DFT results

The (310) surface plane of Bi₂(SeO₃)₂(SeO₄) (C2/c, No. 15) was studied in r2SCAN meta-GGA, where its surface formation energy equals 0.3 J m⁻².
Within r2SCAN meta-GGA, the (010) surface of Hf3SnO8 (P2) is found to have a surface formation energy of 1.5 J m⁻².
Within HSE06 hybrid DFT, Li₂Ba₂CeO₅ (C2/m, No. 12) is found to have a calculated energy band gap of 4.2 eV.
LaCo₂Ge₂ (I4/mmm, No. 139) was studied in r²SCAN, by a search for non-collinear orders, where its net magnetic moment (non-collinear calculation) equals 0.00 μB per formula unit.
The (010) surface of Ti3Be2Si3 (Cmcm) was studied in r2SCAN meta-GGA, where its surface formation energy equals 2.1 J m⁻².
Within r²SCAN+rVV10, Bi₂GeO₅(310) surface (Cmc2₁, No. 36) is found to have a surface formation energy of 0.9 J m⁻².
Within r2SCAN meta-GGA, VOF₂ (Cc, No. 9) (bands: r2scan) is found to have a bandwidth W of the frontier d manifold of 0.90 eV, a largest hopping integral in the frontier d bands of 0.110 eV and an energy spread of the frontier d-orbital levels of 0.00 eV.
Within r²SCAN+rVV10, RbGaSn (P6₃/mmc, No. 194) is found to have a relative energy of the MgAgAs-type (half-Heusler) polymorph of 311 meV atom⁻¹.
Experimentally, YOF (R-3m) has a volume of 13.10 Å³/atom (diffraction). rhombohedral YOF (R-3m) was studied in r2SCAN meta-GGA, where its average volume per atom equals 13 A^3/atom.
FeSbTe (P2₁/c, No. 14) (ISPIN = 1) was studied in r2SCAN meta-GGA, where its E_f equals 0.0 eV atom⁻¹.
Within PBEsol+DMFT at 600 K with a fixed double counting, CoNi3Si4 (P21/m) is found to have a proportion of states on the magnetic ions at the poorer edge of the DMFT band gap, defined as 0 if the gap is absent or set by a broad band of 0.00 %.
ordered Zr₀.₅Ti₀.₅B₂ (P6/mmm, No. 191) was studied in PBEsol+DMFT at 600 K with a fixed double counting, where its proportion of states on the magnetic ions at the poorer edge of the DMFT band gap, defined as 0 if the gap is absent or set by a broad band equals 0.00 %.
Within r2SCAN meta-GGA, Ni₇AlAs₂(118) surface (I4/mmm, No. 139) (ISPIN = 1) is found to have a surface formation energy of 1.5 J m⁻².
ordered Na₀.₇₅Li₀.₂₅S(10-11) surface (P-6m2, No. 187) was studied in r²SCAN+rVV10, where its surface formation energy equals 0.5 J m⁻².
Ba3NiSb2O9 (P63/mmc) was studied in r2SCAN meta-GGA, where its net magnetization equals 0.0 μ_B/atom.
Within DD-RSH-CAM with spin-orbit coupling, ordered Ga₀.₂₅Al₀.₇₅N (Pm, No. 6) is found to have a calculated lowest direct band-to-band transition energy minus band gap in DD-RSH-CAM of 0.00 eV.
Cs₂Mg₂Te₃ (C2/m, No. 12) was studied in r²SCAN+rVV10, where its net magnetization equals 0.0 μ_B/atom.
BaNi₂Zn₉(001) surface (I4₁/amd, No. 141) (ISPIN = 1) was studied in r2SCAN meta-GGA, where its surface formation energy equals 1.1 J m⁻².
Li4Ni3V3Sb2O16 (Cm) was studied in r²SCAN+U (remark: the magnetic order is undecided), where its maximum on-site magnetic moment equals 1.66 μ_B, its saturation magnetization equals 0.04 T and its energy of the lowest non-ferromagnetic order relative to the ferromagnetic state equals 0.0 meV per magnetic atom.
ilmenite NaSbO₃ (R-3, No. 148) was studied in diffusion Monte Carlo on cohesion (with LDA's fixed nodes), where its DMC cohesive energy equals 4.31 eV atom⁻¹.
AgTiF₆ (P-1, No. 2) (transition: Néel) was studied in HSE06 fit to orders, Monte Carlo, where its Néel temperature from HSE06 energy mapping equals 6 K.
Mn3SnGe2 (P6/mmm) was studied in r2SCAN meta-GGA, where its maximum on-site magnetic moment equals 3.24 μ_B, its saturation magnetization equals 0.00 T, its magnitude of the spin polarisation P at the Fermi energy equals 0.00 % and its energy of the lowest non-ferromagnetic order relative to the ferromagnetic state equals -17 meV per magnetic atom.
Within r2SCAN meta-GGA, Mn₃CoRh₂As₃ (Amm2, No. 38) is found to have a compression modulus of 124 GPa.
Within HSE06 hybrid DFT, LiCdBO₃ (P-1, No. 2) is found to have a calculated energy band gap of 4.3 eV.